DFT results

Crystal & Space group & Case & experiment & Theory & Remark & Result \\
\hline
Li2TaPO6 & R3 & neutral phosphorus vacancy defect, 40-atom supercell, referenced to the pure elements & - & DFT (PBEsol) & - & E_f 15.5 eV \\
Ti3MoSi3Ge & Pmm2 & gallium on the silicon site (site 3 of 3), with 16.7% gallium and -2.4% equibiaxial strain parallel to (001) in the ordered crystal's frame & - & DFT (PBEsol) & - & lattice parameter a 3.415 Å; cell parameter along the b axis 4.316 Å; unit-cell parameter c 7.802 Å; ⟨d⟩ from the doped site to its 12 NNs 2.754 Å; volumetric strain based on volume per atom 1.002 % \\
body-centered tetragonal indium & - & (0 0 1) slab, 6.9 Å slab & - & DFT (PBEsol) & doubtful & near-Fermi-level density of states (DOS, window half-width ≈ 0.2 eV) 0.555 states/eV per atom \\
Ta2NbN3 & P-6 & tungsten on the niobium site, 1 of 6 replaced & - & PET-OMat-S (machine-learned potential) & - & ΔE_sub 1.9 eV \\
Zn5SeTe4 & R3m & silver on the zinc site (site 1 of 5), 1 of 20 replaced & - & DFT (PBEsol) & - & ΔE_sub 1.2 eV \\
Ge3Si3N8 & R3 & neutral N vacancy (next to 1 Ge and 2 Si), 28-atom cell, from the pure elements & - & PBE+D3(BJ) & doubtful: it includes the strain energy of another functional's geometry & E_f 4.2 eV \\
SnGeSi & Imm2 & (1 0 0) slab, 8.2 Å slab, dangling bonds saturated with H & - & DFT (PBEsol) & - & electron affinity (EA) 3.6 eV \\
TaWGeSi3 & Amm2 & (0 1 0) slab, 6.9 Å slab & - & MS2 & doubtful: it includes the strain energy of another functional's geometry & surface energy σ 2.3 J/m^2 \\
Y2Ni2SiTe & R3m & hafnium on the yttrium site (site 1 of 2), 1 of 8 replaced & - & rev-vdW-DF2 & - & ΔE_sub 0.5 eV \\
PbCl2-type tin(II) chloride & - & indium on the tin site, 1 of 8 replaced & - & rev-vdW-DF2 & - & lattice parameter a 7.741 Å; cell parameter along the b axis 4.369 Å; unit-cell parameter c 9.141 Å; ⟨d⟩ from the doped site to its 7 NNs 2.916 Å; volumetric strain based on volume per atom -0.597 % \\
niobium metal & - & (1 1 1) slab, 7.6 Å slab & Nb (Im-3m): mean surface energy = 2.1 J/m² (high temperature, near melting point) & PET-MAD-S 1.6 (machine-learned potential) & - & surface energy σ 2.6 J/m^2 \\
K2NaCl3 & P-3m1 & Rb substituting for K, 1 in 8 & - & SevenNet-l3i5+D3(BJ) (machine-learned potential) & - & ΔE_sub 0.1 eV \\
Ni4GeSi3 & R3 & iron on the nickel site (next to 1 Ge, 6 Ni and 6 Si), 1 of 16 replaced & - & MACE-MPA-0 (machine-learned potential) & - & ΔE_sub -0.3 eV \\
Ga3AlPAs3 & Cm & (0 1 0) slab, 7.9 Å slab & - & r2SCAN meta-GGA & - & calculated lowest direct band-gap energy E_dir 1.829 eV \\
Lu2VAsS8 & I-4m2 & - & - & SevenNet-0 (machine-learned potential) & - & V/N 24 Å3/atom \\
CsNiCl3-type caesium cadmium bromide & - & antimony on the cadmium site, 1 of 6 replaced & - & SCAN & - & total magnetic moment per cell 1 μB; largest local spin magnetic moment μ_spin 0.334 μB \\
3R-WS2 & R3m & - & volume = 17.74 Å³/atom (diffraction) & PBE+D3(BJ) & - & V/N 17 Å3/atom \\
MgZnO2 & P-6m2 & (11-20) slab, 5.3 Å slab & - & DFT-LDA & - & valence band maximum below the vacuum level 4.9 eV \\
Sb2S3 & C2/m & sheet, 2 layers & - & PBE+D3(BJ) & - & ⟨dNN⟩ 2.508 Å; z_max − z_min of the atomic positions 15.63 Å; average spacing between neighboring layers 9.009 Å \\
CaH2O2 & P-3m1 & 2D form, 4 ML & - & r²SCAN+D3(BJ) & - & electron affinity (EA) 0.6 eV \\
WC-type niobium mononitride & - & at a (0001) biaxial strain of +0.75% & - & WC & - & near-Fermi-level density of states (DOS, window half-width ≈ 0.4 eV) 0.139 states/eV per atom \\
TiCo2Mn & Fm-3m & - & - & DFT-LDA & - & lattice parameter a 5.677 Å \\
InSb3Te6 & - & 2D form & - & r2SCAN meta-GGA & doubtful & valence band maximum below the vacuum level 4.9 eV \\
chalcopyrite copper aluminum telluride & - & (1 1 0) slab, 10.8 Å slab & bulk CuAlTe2 (I-42d): band gap = 2.06 eV (approximate) & RPBE & - & calculated bandgap energy 1.0 eV \\
rucklidgeite (PbBi2Te4) & - & 2D form, 2 ML & - & HSEsol & - & valence band maximum below the vacuum level 5.4 eV \\
ScRh3B & R-3m & carbon on the boron site, 1 of 7 replaced & - & optB88-vdW & doubtful: it includes the strain energy of another functional's geometry & ΔE_sub 1.0 eV \\
InGaBAs3 & P3m1 & (11-20) slab, 3.9 Å slab & - & DFT (PBEsol) & - & valence band maximum below the vacuum level 5.4 eV \\
Mo2Ni3P & P6_3/mmc & (10-10) slab, 12.2 Å slab & - & DFT (PBEsol) & - & near-Fermi-level density of states (DOS, window half-width ≈ 0.2 eV) 1.077 states/eV per atom \\
vacancy-ordered double perovskite cesium hexachlorostannate(IV) & - & - & - & PET-MAD-S 1.6 (machine-learned potential) & - & E_f -1.8 eV atom⁻¹ \\
Ta5NbN6 & Cm & zirconium on the tantalum site (site 4 of 4), 1 of 10 replaced & - & DFT (PBE) & - & near-Fermi-level density of states (DOS, window half-width ≈ 0.4 eV) 0.094 states/eV per atom \\
AlGaP2 & P-4m2 & - & - & PBE+D3(BJ) & - & mixing enthalpy with respect to F-43m AlP and F-43m GaP 2.845 meV/atom \\
SnSiGe2 & Pm & gallium on the silicon site (site 1 of 3), 1 of 6 replaced & - & DFT (PBE) & doubtful & ΔE_sub -0.1 eV \\